First-principles data

ScZr2Rh [Immm] was studied in DFT (r2SCAN), where its plasma frequency equals 4.17 eV, its Fermi velocity vF (rms) equals 4.09 ×10⁵ m/s, its interconnect figure of merit ρλ equals 12.4 ×10⁻¹⁶ Ω m², its lowest Drude plasma frequency equals 3.36 eV, its maximum plasma frequency equals 5.14 eV and its electrical resistivity times electron mean free path (ρ·λ) for transport along the best axis equals 8.58 ×10⁻¹⁶ Ω m².
ordered ScPtIn1.5Ga0.5 [No. 8] was studied in DFT (r2SCAN), where its plasma frequency equals 3.79 eV, its Fermi velocity vF (rms) equals 5.35 ×10⁵ m/s, its interconnect figure of merit ρλ equals 19.7 ×10⁻¹⁶ Ω m², its lowest Drude plasma frequency equals 3.07 eV, its maximum plasma frequency equals 4.52 eV and its electrical resistivity times electron mean free path (ρ·λ) for transport along the best axis equals 14.2 ×10⁻¹⁶ Ω m².
Within DFT (r2SCAN), Ag6ZnIn [No. 148] is found to have a plasma frequency of 7.61 eV, a Fermi velocity vF (rms) of 11.2 ×10⁵ m/s, an interconnect figure of merit ρλ of 10.1 ×10⁻¹⁶ Ω m², a lowest Drude plasma frequency of 7.08 eV, a maximum plasma frequency of 7.86 eV and an electrical resistivity times electron mean free path (ρ·λ) for transport along the best axis of 9.47 ×10⁻¹⁶ Ω m².
Within r2SCAN+rVV10, Y8SiTe4S3 [No. 166] is found to have a plasma frequency of 3.11 eV, a Fermi velocity vF (rms) of 4.94 ×10⁵ m/s, an interconnect figure of merit ρλ of 27.1 ×10⁻¹⁶ Ω m², a lowest Drude plasma frequency of 2.06 eV, a maximum plasma frequency of 3.52 eV and an electrical resistivity times electron mean free path (ρ·λ) for transport along the best axis of 21.5 ×10⁻¹⁶ Ω m².
Within DFT (r2SCAN), LiCo5Al6 [No. 65] is found to have a plasma frequency of 4.06 eV, a Fermi velocity vF (rms) of 4.68 ×10⁵ m/s, an interconnect figure of merit ρλ of 14.5 ×10⁻¹⁶ Ω m², a lowest Drude plasma frequency of 2.67 eV, a maximum plasma frequency of 4.98 eV and an electrical resistivity times electron mean free path (ρ·λ) for transport along the best axis of 9.83 ×10⁻¹⁶ Ω m².
Within DFT (r2SCAN), Na2U2ZrS6 [No. 12] is found to have a plasma frequency of 0.66 eV, a Fermi velocity vF (rms) of 2.09 ×10⁵ m/s, an interconnect figure of merit ρλ of 274 ×10⁻¹⁶ Ω m², a lowest Drude plasma frequency of 0.24 eV, a maximum plasma frequency of 0.81 eV and an electrical resistivity times electron mean free path (ρ·λ) for transport along the best axis of 183 ×10⁻¹⁶ Ω m².
TaNiTe5 [Cmcm] was studied in r2SCAN+rVV10, where its plasma frequency equals 2.98 eV, its Fermi velocity vF (rms) equals 6.13 ×10⁵ m/s, its interconnect figure of merit ρλ equals 36.5 ×10⁻¹⁶ Ω m², its lowest Drude plasma frequency equals 1.36 eV, its maximum plasma frequency equals 4.13 eV and its electrical resistivity times electron mean free path (ρ·λ) for transport along the best axis equals 20.9 ×10⁻¹⁶ Ω m². In experiments on it, the plasma energy is 3.97 eV (single crystal, along a, Drude-Lorentz fit to polarized infrared reflectance).
ZnGa5 [No. 123] was studied in DFT (r2SCAN), where its plasma frequency equals 10.75 eV, its Fermi velocity vF (rms) equals 15.9 ×10⁵ m/s, its interconnect figure of merit ρλ equals 7.14 ×10⁻¹⁶ Ω m², its lowest Drude plasma frequency equals 10.07 eV, its maximum plasma frequency equals 11.07 eV and its electrical resistivity times electron mean free path (ρ·λ) for transport along the best axis equals 6.79 ×10⁻¹⁶ Ω m².
CaPd3In2 [P63/mmc] was studied in DFT (r2SCAN), where its plasma frequency equals 5.58 eV, its Fermi velocity vF (rms) equals 7.85 ×10⁵ m/s, its interconnect figure of merit ρλ equals 13.1 ×10⁻¹⁶ Ω m², its lowest Drude plasma frequency equals 4.61 eV, its maximum plasma frequency equals 6.00 eV and its electrical resistivity times electron mean free path (ρ·λ) for transport along the best axis equals 10.9 ×10⁻¹⁶ Ω m².
Ni3Sb2 [Ibam] was studied in DFT (r2SCAN), where its plasma frequency equals 3.81 eV, its Fermi velocity vF (rms) equals 4.57 ×10⁵ m/s, its interconnect figure of merit ρλ equals 17.1 ×10⁻¹⁶ Ω m², its lowest Drude plasma frequency equals 3.55 eV, its maximum plasma frequency equals 4.12 eV and its electrical resistivity times electron mean free path (ρ·λ) for transport along the best axis equals 15.4 ×10⁻¹⁶ Ω m².
ordered VTe0.5Se1.5 [No. 6] was studied in r2SCAN+rVV10, where its plasma frequency equals 2.30 eV, its Fermi velocity vF (rms) equals 3.31 ×10⁵ m/s, its interconnect figure of merit ρλ equals 35.9 ×10⁻¹⁶ Ω m², its lowest Drude plasma frequency equals 1.48 eV, its maximum plasma frequency equals 3.10 eV and its electrical resistivity times electron mean free path (ρ·λ) for transport along the best axis equals 22.9 ×10⁻¹⁶ Ω m².
YZnAl2 [No. 63] was studied in DFT (r2SCAN), where its plasma frequency equals 4.01 eV, its Fermi velocity vF (rms) equals 4.53 ×10⁵ m/s, its interconnect figure of merit ρλ equals 15.1 ×10⁻¹⁶ Ω m², its lowest Drude plasma frequency equals 3.86 eV, its maximum plasma frequency equals 4.26 eV and its electrical resistivity times electron mean free path (ρ·λ) for transport along the best axis equals 14.0 ×10⁻¹⁶ Ω m².
BaCaLa [No. 129] was studied in DFT (r2SCAN), where its plasma frequency equals 1.86 eV, its Fermi velocity vF (rms) equals 2.57 ×10⁵ m/s, its interconnect figure of merit ρλ equals 39.3 ×10⁻¹⁶ Ω m², its lowest Drude plasma frequency equals 0.93 eV, its maximum plasma frequency equals 2.19 eV and its electrical resistivity times electron mean free path (ρ·λ) for transport along the best axis equals 28.6 ×10⁻¹⁶ Ω m².
Within DFT (r2SCAN), ScAgGa [No. 44] is found to have a plasma frequency of 3.54 eV, a Fermi velocity vF (rms) of 4.81 ×10⁵ m/s, an interconnect figure of merit ρλ of 20.2 ×10⁻¹⁶ Ω m², a lowest Drude plasma frequency of 3.19 eV, a maximum plasma frequency of 3.77 eV and an electrical resistivity times electron mean free path (ρ·λ) for transport along the best axis of 16.1 ×10⁻¹⁶ Ω m².
TiNbAl2 [No. 123] was studied in DFT (r2SCAN), where its plasma frequency equals 5.26 eV, its Fermi velocity vF (rms) equals 5.65 ×10⁵ m/s, its interconnect figure of merit ρλ equals 10.5 ×10⁻¹⁶ Ω m², its lowest Drude plasma frequency equals 5.10 eV, its maximum plasma frequency equals 5.56 eV and its electrical resistivity times electron mean free path (ρ·λ) for transport along the best axis equals 9.31 ×10⁻¹⁶ Ω m².
Within r2SCAN+rVV10, Ag3SnCl8 [No. 21] is found to have a plasma frequency of 1.66 eV, a Fermi velocity vF (rms) of 2.33 ×10⁵ m/s, an interconnect figure of merit ρλ of 57.5 ×10⁻¹⁶ Ω m², a lowest Drude plasma frequency of 0.13 eV, a maximum plasma frequency of 2.14 eV and an electrical resistivity times electron mean free path (ρ·λ) for transport along the best axis of 35.8 ×10⁻¹⁶ Ω m².
BaCu8As4 [No. 87] was studied in DFT (r2SCAN), where its plasma frequency equals 3.20 eV, its Fermi velocity vF (rms) equals 4.68 ×10⁵ m/s, its interconnect figure of merit ρλ equals 23.4 ×10⁻¹⁶ Ω m², its lowest Drude plasma frequency equals 2.35 eV, its maximum plasma frequency equals 4.44 eV and its electrical resistivity times electron mean free path (ρ·λ) for transport along the best axis equals 12.5 ×10⁻¹⁶ Ω m².
Ta4AuC3 [P63/mmc] was studied in DFT (r2SCAN), where its plasma frequency equals 4.25 eV, its Fermi velocity vF (rms) equals 4.62 ×10⁵ m/s, its interconnect figure of merit ρλ equals 13.3 ×10⁻¹⁶ Ω m², its lowest Drude plasma frequency equals 3.08 eV, its maximum plasma frequency equals 4.73 eV and its electrical resistivity times electron mean free path (ρ·λ) for transport along the best axis equals 10.8 ×10⁻¹⁶ Ω m².
Within r2SCAN+rVV10, Sr2Ag4InBi3 [No. 115] is found to have a plasma frequency of 3.46 eV, a Fermi velocity vF (rms) of 6.89 ×10⁵ m/s, an interconnect figure of merit ρλ of 29.5 ×10⁻¹⁶ Ω m², a lowest Drude plasma frequency of 1.63 eV, a maximum plasma frequency of 4.08 eV and an electrical resistivity times electron mean free path (ρ·λ) for transport along the best axis of 21.6 ×10⁻¹⁶ Ω m².
Within DFT (r2SCAN), Sc3Ru2 [No. 139] is found to have a plasma frequency of 4.44 eV, a Fermi velocity vF (rms) of 5.32 ×10⁵ m/s, an interconnect figure of merit ρλ of 14.1 ×10⁻¹⁶ Ω m², a lowest Drude plasma frequency of 4.13 eV, a maximum plasma frequency of 4.99 eV and an electrical resistivity times electron mean free path (ρ·λ) for transport along the best axis of 11.9 ×10⁻¹⁶ Ω m².
Ag5Bi [No. 65] was studied in DFT (r2SCAN), where its plasma frequency equals 5.98 eV, its Fermi velocity vF (rms) equals 9.93 ×10⁵ m/s, its interconnect figure of merit ρλ equals 14.2 ×10⁻¹⁶ Ω m², its lowest Drude plasma frequency equals 5.71 eV, its maximum plasma frequency equals 6.34 eV and its electrical resistivity times electron mean free path (ρ·λ) for transport along the best axis equals 12.9 ×10⁻¹⁶ Ω m².
Ca2Pd3CuAs4 [P-4m2] was studied in DFT (r2SCAN), where its plasma frequency equals 4.03 eV, its Fermi velocity vF (rms) equals 6.21 ×10⁵ m/s, its interconnect figure of merit ρλ equals 19.8 ×10⁻¹⁶ Ω m², its lowest Drude plasma frequency equals 3.12 eV, its maximum plasma frequency equals 4.41 eV and its electrical resistivity times electron mean free path (ρ·λ) for transport along the best axis equals 16.3 ×10⁻¹⁶ Ω m².
Ca3Pt4Si4 [No. 71] was studied in DFT (r2SCAN), where its plasma frequency equals 4.10 eV, its Fermi velocity vF (rms) equals 5.71 ×10⁵ m/s, its interconnect figure of merit ρλ equals 17.4 ×10⁻¹⁶ Ω m², its lowest Drude plasma frequency equals 2.77 eV, its maximum plasma frequency equals 4.79 eV and its electrical resistivity times electron mean free path (ρ·λ) for transport along the best axis equals 13.3 ×10⁻¹⁶ Ω m².
Within r2SCAN+rVV10, ZrBi [P4/nmm] is found to have a plasma frequency of 4.53 eV, a Fermi velocity vF (rms) of 6.11 ×10⁵ m/s, an interconnect figure of merit ρλ of 15.5 ×10⁻¹⁶ Ω m², a lowest Drude plasma frequency of 2.61 eV, a maximum plasma frequency of 5.23 eV and an electrical resistivity times electron mean free path (ρ·λ) for transport along the best axis of 11.9 ×10⁻¹⁶ Ω m².
Within DFT (r2SCAN), TaMo3 [No. 74] is found to have a plasma frequency of 6.39 eV, a Fermi velocity vF (rms) of 7.89 ×10⁵ m/s, an interconnect figure of merit ρλ of 10.2 ×10⁻¹⁶ Ω m², a lowest Drude plasma frequency of 5.40 eV, a maximum plasma frequency of 7.07 eV and an electrical resistivity times electron mean free path (ρ·λ) for transport along the best axis of 8.26 ×10⁻¹⁶ Ω m².
Within DFT (r2SCAN), Zr2CrIn [No. 123] is found to have a plasma frequency of 3.39 eV, a Fermi velocity vF (rms) of 3.45 ×10⁵ m/s, an interconnect figure of merit ρλ of 16.3 ×10⁻¹⁶ Ω m², a lowest Drude plasma frequency of 2.69 eV, a maximum plasma frequency of 3.69 eV and an electrical resistivity times electron mean free path (ρ·λ) for transport along the best axis of 13.1 ×10⁻¹⁶ Ω m².
Within DFT (r2SCAN), TiMnGa4 [No. 123] is found to have a plasma frequency of 1.20 eV, a Fermi velocity vF (rms) of 2.62 ×10⁵ m/s, an interconnect figure of merit ρλ of 105 ×10⁻¹⁶ Ω m², a lowest Drude plasma frequency of 1.06 eV, a maximum plasma frequency of 1.44 eV and an electrical resistivity times electron mean free path (ρ·λ) for transport along the best axis of 105 ×10⁻¹⁶ Ω m².
Within DFT (r2SCAN), YRhAs [No. 62] is found to have a plasma frequency of 2.79 eV, a Fermi velocity vF (rms) of 2.84 ×10⁵ m/s, an interconnect figure of merit ρλ of 20.3 ×10⁻¹⁶ Ω m², a lowest Drude plasma frequency of 1.99 eV, a maximum plasma frequency of 3.17 eV and an electrical resistivity times electron mean free path (ρ·λ) for transport along the best axis of 15.3 ×10⁻¹⁶ Ω m².
La4AsN2 [No. 63] was studied in DFT (r2SCAN), where its plasma frequency equals 2.38 eV, its Fermi velocity vF (rms) equals 3.22 ×10⁵ m/s, its interconnect figure of merit ρλ equals 29.6 ×10⁻¹⁶ Ω m², its lowest Drude plasma frequency equals 1.63 eV, its maximum plasma frequency equals 3.12 eV and its electrical resistivity times electron mean free path (ρ·λ) for transport along the best axis equals 18.6 ×10⁻¹⁶ Ω m².
Within DFT (r2SCAN), Sc2Cu3Ga5 [Cmc21] is found to have a plasma frequency of 3.72 eV, a Fermi velocity vF (rms) of 4.78 ×10⁵ m/s, an interconnect figure of merit ρλ of 18.3 ×10⁻¹⁶ Ω m², a lowest Drude plasma frequency of 2.23 eV, a maximum plasma frequency of 4.75 eV and an electrical resistivity times electron mean free path (ρ·λ) for transport along the best axis of 11.9 ×10⁻¹⁶ Ω m².
Within DFT (r2SCAN), Ba5Ca4 [No. 139] is found to have a plasma frequency of 1.71 eV, a Fermi velocity vF (rms) of 2.62 ×10⁵ m/s, an interconnect figure of merit ρλ of 47.8 ×10⁻¹⁶ Ω m², a lowest Drude plasma frequency of 1.34 eV, a maximum plasma frequency of 2.28 eV and an electrical resistivity times electron mean free path (ρ·λ) for transport along the best axis of 27.6 ×10⁻¹⁶ Ω m².
Within DFT (r2SCAN), Co3Ni2Rh2 [C2/m] is found to have a plasma frequency of 5.10 eV, a Fermi velocity vF (rms) of 3.78 ×10⁵ m/s, an interconnect figure of merit ρλ of 9.43 ×10⁻¹⁶ Ω m², a lowest Drude plasma frequency of 4.62 eV, a maximum plasma frequency of 5.59 eV and an electrical resistivity times electron mean free path (ρ·λ) for transport along the best axis of 8.40 ×10⁻¹⁶ Ω m².